At the MEAM (force field) level, Ti7V [P-6m2, no. 187] (+2% (0001) biaxial strain) shows an atomic volume of 17.5 Å³ per atom.
According to GGA-PBEsol, wurtzite AlN [P63mc] (-2% biaxial strain in the (0001) plane) has an atomic volume of 10.2 Å³ per atom. Experimentally, unstrained AlN (P63mc) has a volume of 10.43 Å³/atom (diffraction).
At the GGA-PBE level, Al3As2Sb [Cm] shows an atomic volume of 25.7 Å³ per atom.
According to GGA-PBE, bcc molybdenum has an atomic volume of 15.8 Å³ per atom. As measured, it has a volume of 15.57 Å³/atom (diffraction).
At the GGA-PBEsol level, Ga7Te10 [R32, no. 155] (uniaxially strained by -2.4% along [1-100]) shows an atomic volume of 30.3 Å³ per atom. Measurements on unstrained Ga7Te10 (R32) find a volume of 31.10 Å³/atom (diffraction).
At the GGA-PBE level, cubic double perovskite Ba2CaMoO6 (-1.5% (001) biaxial strain) shows an atomic volume of 14.8 Å³ per atom. In the lab, unstrained Ba2CaMoO6 (Fm-3m) shows a volume of 14.71 Å³/atom (diffraction).
According to PET-MAD-S 1.6 (machine-learned potential), PbSiGe2 [P3m1, no. 156] (+0.75% (0001) biaxial strain) has an atomic volume of 26.7 Å³ per atom.
At the DFT-LDA level, CdSn2ZnO4 [P4mm] (at 2 GPa) shows an atomic volume of 14.1 Å³ per atom.
At the GGA-PBEsol level, ordered In0.75Ga0.25P [P-43m, no. 215] (uniaxially strained by -3% along [111]) shows an atomic volume of 23.6 Å³ per atom.
At the MACE-MPA-0+D3(BJ) (machine-learned potential) level, Mo2SSe2Te [P3m1] shows an atomic volume of 20.7 Å³ per atom.
At the SevenNet-l3i5 (machine-learned potential) level, NaAgO [I4/mmm, no. 139] (starting from the I4/mmm structure) shows an atomic volume of 18.0 Å³ per atom. Experiment gives NaAgO (I4/mmm) a volume of 17.43 Å³/atom (diffraction).
According to GFN1-xTB (tight binding), Ga3AlP2As2 [Cm] (+0.75% uniaxial strain along [001]) has an atomic volume of 22.8 Å³ per atom.